DFT results

r²SCAN gives MoNb2N3 (P-3m1, No. 164) a density of states N(E) averaged over approximately EF ± 0.2 eV of 0.512 states/eV per atom.
SevenNet-0 (machine-learned potential) predicts that KCaLuH6 (P-6m2) has an average volume per atom of 12.0 Å3/atom.
PBE gives full-Heusler Ni2MnSb a density of states N(E) averaged over approximately EF ± 0.2 eV of 0.544 states/eV per atom, an average vF of 4.594 10⁵ m/s, an electron spin polarization in an energy window around EF of -9.12 % and a largest local spin magnetic moment μ_spin of 3.480 μB.
MACE-MPA-0 (machine-learned potential) gives BaSrAs4O12 (P2/m, No. 10) (remark: without LO-TO splitting) an ω_max(Γ) of 713 1/cm.
PET-OMat-S (machine-learned potential) gives B20 NiSi (P213) (-1% biaxial strain in the (001) plane) an average volume per atom of 11.4 Å3/atom. Experiment gives unstrained NiSi (Pnma) a volume of 12.10 Å³/atom (diffraction).
SevenNet-l3i5 (machine-learned potential) predicts that brownmillerite Sr2In2O5 (ε = -3% along [001], all other strain components zero) has a strain-induced change in total energy of 7.351 meV/atom and a tension-positive uniaxial stress of -4.922 GPa.
HSE06@PBE predicts that Ba4HfZr3O12 (Im-3m, No. 229) (-2% biaxial strain parallel to (001)) has a theoretical band gap of 5.13 eV.
r²SCAN gives iron monoxide (Fm-3m, No. 225) ([111] axis strained uniaxially by +3%) a theoretical band gap of 0.00 eV.
PET-OMAD-S (machine-learned potential) gives disilver selenide (Fm-3m, No. 225) (-2.4% biaxial strain parallel to (001)) a softest optical mode frequency at q = 0 (negative if unstable) of 69.12 1/cm.
PBE predicts that GeVP3 (Pnma, No. 62) has an E_form of -0.14 eV atom⁻¹.
PBE gives TiTa2V5C4 (P3m1, No. 156) ((0001) biaxial strain, ε∥ = -4.5%, ε⊥ = 0) a density of states N(E) averaged over approximately EF ± 0.4 eV of 0.553 states/eV per atom, a strain-induced change in total energy of 92.01 meV/atom and an average in-plane stress (tensile positive) of -30.53 GPa.
LDA gives Ti2Si3C5 (P3m1, No. 156) (ε = +1% along [0001], all other strain components zero) a theoretical band gap of 1.10 eV.
HSEsol gives a two-dimensional (2D) nanosheet of CrMoO6 (remark: doubtful: the run may have ended in a false, metastable or unconverged electronic or spin state) a VBM depth below vacuum of 9.84 eV.
PBEsol gives alpha-trisilicon tetranitride (+1% biaxial strain parallel to (11-20)) an average volume per atom of 10.7 Å3/atom. Experimentally, unstrained Si3N4 (P31c) has a volume of 10.49 Å³/atom (diffraction).
LDA gives MoRuGe2 (P21, No. 4) a theoretical band gap of 0.00 eV.
AM05 predicts that ZrMnGa2 (Cmmm, No. 65) (remark: doubtful: it includes the strain energy of another functional's geometry) has an E_form of -0.32 eV atom⁻¹.
PBEsol predicts that FeVO4 (Cmmm) has a density of states N(E) averaged over approximately EF ± 0.2 eV of 0.696 states/eV per atom and an electron spin polarization in an energy window around EF of -67.21 %.
PET-OMat-S (machine-learned potential) predicts that InGaP2 (P-4m2) (on the lattice of InGaAs2) has an elastic stiffness constant C44 of 39.72 GPa, a νH of 0.127, a vL (polycrystal) of 4.495 km/s, an aggregate shear-wave velocity VS of 2.940 km/s and an elastic-constant Debye temperature TD of 320.9 K.
rSCAN predicts that NbW2MoC4 (Cmm2, No. 35) has a density of states N(E) averaged over approximately EF ± 0.2 eV of 0.352 states/eV per atom.
PBEsol predicts that aluminium (Im-3m, No. 229) (remark: doubtful) has an average vF of 15.82 10⁵ m/s.
PBE+D3(BJ) predicts that Al2SeS (P-6m2, No. 187) (+1.6% biaxial strain parallel to (0001)) has a strain-induced change in total energy of 4.059 meV/atom and an average in-plane stress (tensile positive) of 1.881 GPa.
WC predicts that rhombohedral elemental antimony (remark: doubtful) has a density of states N(E) averaged over approximately EF ± 0.2 eV of 0.066 states/eV per atom.
PBE predicts that CsCl-type ZrRu has a nearest-neighbor distance averaged over all atoms of 2.834 Å, an a-axis length of 3.272 Å and an average nearest-neighbor distance at the 8-coordinate Zr site of 2.834 Å. In the lab, it shows a = 3.253 Å (diffraction).
PBEsol predicts that ditantalum pentoxide (Pmm2, No. 25) ([010] axis strained uniaxially by +1.6%) has a theoretical band gap of 1.79 eV. Measurements on unstrained Ta2O5 (phase not stated) find a band gap of 4.2 eV (300 K).
optB88-vdW predicts that HfV3N4 (P4/mmm, No. 123) (at the lattice parameters of HfTi3N4) (remark: doubtful) has a density of states N(E) averaged over approximately EF ± 0.2 eV of 0.890 states/eV per atom, an electron spin polarization in an energy window around EF of 21.71 % and a largest local spin magnetic moment μ_spin of 0.880 μB.
r²SCAN predicts that YIn2GaO6 (R3, No. 146) has an electron effective mass of 0.28 mₑ.
PBEsol predicts that KCdI3 (Pm-3m) (at 2 GPa) has an average volume per atom of 37.5 Å3/atom.
PBE0 predicts that germanium carbide (P63/mmc, No. 194) (pressurized to 1 GPa) has a theoretical Eg (direct) of 1.696 eV.
r²SCAN predicts that lead(II) zirconate (P4mm, No. 99) (remark: doubtful: it includes the strain energy of another functional's geometry) has an E_form of -2.78 eV atom⁻¹.
PBE predicts that BaZrSb6 (C2/m, No. 12) ((001) biaxial strain, ε∥ = +2.4%, ε⊥ = 0) has a nearest-neighbor distance averaged over all atoms of 2.999 Å, a min. Sb–1NN distance of 2.874 Å and a longest Sb bond length in the first coordination shell of 3.068 Å.
LDA predicts that WMoP2I2 (P-6m2) has an E_form of 0.06 eV atom⁻¹.
PBE+D3(BJ) gives Mo4S6SeTe (Pm, No. 6) a theoretical Eg (direct) of 1.116 eV.